DFT results

| formula | space group | system | observed | functional | remark | result |
|---|---|---|---|---|---|---|
| AsNbO<sub>5</sub> | P4/nmm, No. 129 | in the unit cell of NbPO<sub>5</sub> | - | HSE06@PBE | - | theoretical min. direct gap 6.005 eV |
| Co<sub>3</sub>Fe<sub>2</sub> | I4/mmm, No. 139 | - | - | EAM (force field) | - | average volume per atom 11.3 Å^3/atom |
| SrNi2As2 | I4/mmm | - | - | r2SCAN | - | density of states within about 0.2 eV of the Fermi energy 0.512 states/eV per atom |
| Ga<sub>2</sub>Te<sub>5</sub>Zn<sub>2</sub> | P-3m1, No. 164 | - | - | LDA | - | average volume per atom 23.8 Å^3/atom |
| Pb2HgSe3 | P-3m1 | - | - | AM05 | - | average volume per atom 26.7 Å^3/atom |
| CdGa<sub>4</sub>O<sub>8</sub>Zn | F-43m, No. 216 | +2.4% strain along [110], no Poisson relaxation | - | PBEsol | doubtful | directionally averaged hole effective mass (harmonic mean) 1.927 m₀ |
| BaSc2ZrO6 | I-42m | - | - | PBEsol | - | directionally averaged hole effective mass (harmonic mean) 1.103 m₀ |
| alpha-NiS | P6<sub>3</sub>/mmc, No. 194 | (0001) in-plane biaxial strain of -2.4% | unstrained NiS (P63/mmc): volume = 13.60 Å³/atom (diffraction) | LDA | - | average volume per atom 12.2 Å^3/atom |
| cubic HfO2 | Fm-3m | - | HfO2 (P21/c): Debye temperature = 484 K (polycrystal, from elastic constants, from sonic-resonance elastic moduli); HfO2 (phase not stated): Poisson's ratio = 0.2 | PBEsol | - | polycrystalline Poisson's ratio ν (Hill average) 0.333; longitudinal acoustic velocity (polycrystalline average) 5.791 km/s; shear sound speed (polycrystalline) 2.899 km/s; θ<sub>D</sub>^el 439.9 K |
| MnO<sub>4</sub>P | Cmcm, No. 63 | - | - | PBE | - | average volume per atom 11.2 Å^3/atom |
| F<sub>4</sub>NaY | R-3m, No. 166 | - | - | PBEsol | - | electron effective mass 0.57 m₀ |
| monoclinic O<sub>2</sub>Zr | P2<sub>1</sub>/c, No. 14 | - | smallest direct gap = 5.3 eV (monoclinic, electron energy loss spectroscopy) | GW (G0W0@PBEsol) | - | theoretical min. direct gap 5.268 eV |
| MoNi | P4/mmm, No. 123 | (001) in-plane biaxial strain of -0.8% | - | MACE-MPA-0 (machine-learned potential) | - | E(ε) − E(0) 1.888 meV per atom; mean in-plane normal stress in the tension-positive convention -2.927 GPa |
| Ba<sub>2</sub>O<sub>6</sub>PbTi | Fm-3m, No. 225 | - | - | SevenNet-l3i5 (machine-learned potential) | without LO-TO splitting | ω<sub>max</sub>(Γ) 687 cm^-1 |
| Ge<sub>3</sub>SiSn<sub>2</sub> | Cm, No. 8 | - | - | SCAN | doubtful: it includes the strain energy of another functional's geometry | enthalpy of formation 0.07 eV atom⁻¹ |
| CsCl-type RuTi | - | - | formation enthalpy = -154 kJ/mol (calorimetry) | PBE | - | enthalpy of formation -0.74 eV atom⁻¹ |
| CCo<sub>2</sub>SW<sub>2</sub> | Pmn2<sub>1</sub>, No. 31 | - | - | revTPSS | - | density of states within about 0.4 eV of the Fermi energy 0.629 states/eV per atom |
| Ti | Im-3m, No. 229 | - | - | PBEsol | doubtful: the cell is unstable against strain in DFT | elastic stiffness constant C<sub>11</sub> 101.8 GPa; elastic stiffness constant C<sub>12</sub> 121.4 GPa; elastic stiffness constant C<sub>44</sub> 40.53 GPa |
| hexagonal Pd<sub>2</sub>Si | - | - | formation enthalpy = -240.2 kJ/mol | PET-OMat-S (machine-learned potential) | - | enthalpy of formation -0.69 eV atom⁻¹ |
| AsInNi<sub>2</sub>O<sub>6</sub> | R3, No. 146 | in the unit cell of InSbNi<sub>2</sub>O<sub>6</sub> | - | PBEsol | - | magnetization M 0.00 Bohr magnetons per atom |
| O<sub>4</sub>TiZr | P-4m2, No. 115 | - | - | WC | - | average volume per atom 10.4 Å^3/atom |
| GePd<sub>3</sub>Si<sub>3</sub>Zr | Pm, No. 6 | - | - | PET-MAD-S 1.6 (machine-learned potential) | - | average volume per atom 15.8 Å^3/atom |
| Hf4CrN5 | I4/m | -2% biaxial strain in the (001) plane | - | PBE | - | magnetization M 0.24 Bohr magnetons per atom |
| MnFe2CoB2 | Cm | - | - | PET-OMat-S (machine-learned potential) | - | average volume per atom 9.0 Å^3/atom |